crystal  symmetry  case  theory  remark  result  observed
Ba24YTh6PaS56  Amm2, #38  -  r2SCAN+rVV10  -  ΔHf -2.03 eV/atom  -
Fe2AlB2  P2/m, #10  -  r2SCAN  -  total magnetic moment per atom 0.60 μB/atom  FeAl0.5B (alloy, Cmmm): saturation moment per atom 0.488 μB (5 K, SQUID saturation magnetization)
CaSc4InN3 (010) surface  Cmcm, #63  -  r2SCAN  -  work function 2.41 eV  -
InHf3S6 (001) surface  C2/m, #12  -  r2SCAN+rVV10  -  work function 3.85 eV  -
Na2Mo2O7  Cmce, #64  -  r2SCAN  -  ΔHf -2.21 eV/atom  formation enthalpy -2361 kJ/mol (orthorhombic, 298 K)
PrPtSb (11-22) surface  P-6m2, #187  -  r2SCAN  -  surface energy 0.88 J/m2  -
TaOI3 (001) surface  C2/m, #12  -  r2SCAN+rVV10  -  surface energy 0.14 J/m2  -
Cs6SnO  R3m  (0001) surface  r2SCAN+rVV10  -  surface energy 0.15 J/m2  -
LaY2CoNiZnSi5S  Pmmn, #59  -  r2SCAN  -  mean atomic volume 17.4 A^3/atom  -
Ca8Mo7O28(AsO4)  P-4  -  r2SCAN+U  the magnetic order is undecided  total magnetic moment per atom 0.02 μB/atom  -
GdO  P6_3/mmc, #194  -  r2SCAN+rVV10  -  max. atomic moment 7.08 Bohr magnetons; Js 0.00 T; magnitude of the spin polarisation P at the Fermi energy 0.00 %; energy of the lowest non-ferromagnetic order relative to the ferromagnetic state -216 meV per magnetic atom  -
Th2(CN2)N2 (10-11) surface  P-3m1, #164  -  r2SCAN  -  ΔE_ads of undissociated CH4 at the r²SCAN level -0.17 eV  -